{"compound": "CoCuP2O7", "space_group": "C2, No. 5", "system": "P = 4 GPa", "method": "SevenNet-0 (machine-learned potential)", "atomic volume [Å³/atom]": 10.7, "experiment": "CoCuP2O7 (P1) at ambient pressure: volume 10.79 Å³/atom (293 K, diffraction)"}
{"compound": "niobium sulfide NbS", "space_group": "P-6m2, No. 187", "system": "(0001) in-plane biaxial strain of +2.25%", "method": "PBEsol+DMFT", "largest paramagnetic-state d-shell local moment at long times [μ_B]": 0.133, "maximum equal-time d-shell moment [μ_B]": 1.724, "mass enhancement factor": 1.124}
{"compound": "CaNi3Si2", "space_group": "P6/mmm", "system": "+2% biaxial strain in the (10-10) plane", "method": "PBEsol", "atomic volume [Å³/atom]": 14.0}
{"compound": "GaK3H2F4", "space_group": "C2/m, No. 12", "method": "HSE06+BSE", "binding energy Eb of the lowest-energy direct exciton [eV]": 1.794, "first bright exciton energy EX [eV]": 5.428, "refractive index n at 589 nm with electron-hole interaction": 1.591}
{"compound": "Mn-Os-Al compound MnOs6Al5", "space_group": "Cmmm, No. 65", "system": "at the lattice parameters of MnFe6Al5", "method": "PBEsol+DMFT", "largest paramagnetic-state d-shell local moment at long times [μ_B]": 2.179, "maximum equal-time d-shell moment [μ_B]": 2.614}
{"compound": "calcium iridium sulfide Ca5Ir3S12", "space_group": "P-62m, No. 189", "method": "optB88-vdW", "DOS within ~0.4 eV of EF [states/eV per atom]": 0.674}
{"compound": "SnSeO5", "space_group": "C2/c, No. 15", "system": "P = 1.5 GPa", "method": "PBEsol", "calculated band gap Eg [eV]": 1.88}
{"compound": "ZrPb2O2Se2", "space_group": "I4/mmm, No. 139", "system": "[110] axis strained by +3%, remaining dimensions unchanged", "method": "r2SCAN+SOC", "hole eff. mass (directional harmonic avg.) [mₑ]": 0.265, "E_strained − E_unstrained [meV/atom]": 12.41, "stress along the uniaxial loading direction (positive for tension) [GPa]": 6.219}
{"compound": "copper gallium antimonide Cu6GaSb", "space_group": "Pmm2, No. 25", "method": "PBEsol", "atomic volume [Å³/atom]": 13.1}
{"compound": "lutetium zinc germanide LuZnGe", "space_group": "P63/mmc, No. 194", "method": "OFR2", "remark": "doubtful: it relaxed to a cell whose proportions differ from the given one's by over 8%", "DOS within ~0.2 eV of EF [states/eV per atom]": 0.443}
{"compound": "Y-Pt-Ag compound Y3Pt2Ag3", "space_group": "P-62m, No. 189", "method": "LDA", "formation energy [eV per atom]": -0.75}
{"compound": "Pb2MgZnTe4", "space_group": "Pm", "method": "HSE06", "calculated smallest direct gap [eV]": 2.207, "hole eff. mass (directional harmonic avg.) [mₑ]": 0.470}